[r²SCAN] MgCdSSe (P3m1), -0.8% biaxial strain in the (10-10) plane: energy relative to the unstrained cell = 0.753 meV/atom, mean in-plane stress, positive in tension = -0.601 GPa
[rev-vdW-DF2] hexagonal Al2SbCl (P-6m2): volume = 27 Å³/atom
[GGA-PBE] trigonal ordered Sc0.5Al0.5N (P3m1), -1.5% isotropic strain within the (0001) plane: lowest optical phonon at the zone centre (negative if imaginary) = 191.0 cm⁻¹, mean electronic relative permittivity = 5.839
[GFN1-xTB (tight binding)] trigonal ordered MoS1.5Se0.5 (P3m1), +1.2% uniaxial strain parallel to [1-100] (remark: doubtful: it relaxed to a cell whose proportions differ from the given one's by over 8%): mean electron mass = 0.80 m_e
[GGA-PBE] SnCSi2O8 (P3): hole mass (harmonic mean over directions) = 2.439 m_e
[r²SCAN] stannite Cu2HgGeS4 (I-42m), +0.75% uniaxial strain parallel to [110]: computed smallest direct gap = 0.283 eV; vs experiment: unstrained Cu2HgGeS4 (high-temperature orthorhombic, Pmn21): band gap 1.6 eV
[PBE+D3(BJ)] rhombohedral HfSSe (R3m): volume = 23 Å³/atom
[GGA-PBEsol] tetragonal Sn4ZnS5 (I4/mmm): volume = 23 Å³/atom
[r²SCAN] Cd3Se4 (C2/m) (remark: doubtful: it includes the strain energy of another functional's geometry): energy of formation = -0.5 eV/atom
[r²SCAN] Heusler LiNi2Sn, +1% isotropic strain within the (110) plane: volume = 13 Å³/atom; vs experiment: unstrained LiNi2Sn (Fm-3m): volume 13.25 Å³/atom (diffraction)
[DFT-LDA] hexagonal PbCdTe2 (P-6m2), pressure: 1.5 GPa: volume = 36 Å³/atom
[r²SCAN] tetragonal cadmium ferrite (I41/amd) (remark: doubtful: it includes the strain energy of another functional's geometry): energy of formation = -1.5 eV/atom; vs experiment: CdFe2O4 (Fd-3m): formation enthalpy -1065 kJ/mol (298 K)
[r²SCAN] Mn2Co3Ni3 (Pmm2) (remark: doubtful: it relaxed to a cell whose proportions differ from the given one's by over 8%): net moment = 1.8 μB/atom
[GGA-PBE] orthorhombic TaV2WO8 (Cmm2) (remark: not the ground state): computed band gap = 0.0 eV
[r2SCAN+rVV10] orthorhombic NaY2CuS4 (Cmcm): hole mass (harmonic mean over directions) = 0.735 m_e
[GGA-PBEsol] orthorhombic Ni5Al3 (Cmmm), -3% isotropic strain within the (001) plane: longest distance from Ni to its first shell of neighbours = 2.791 Å, strain normal to the (001) plane = 2.826 %